How well do first-principles methods describe K2MoO2(P2O7) (C2/c)?

Volume
- experiment: 15.22 Å³/atom (293 K, diffraction)
- calculated, DFT (r2SCAN): 15.09 Å³/atom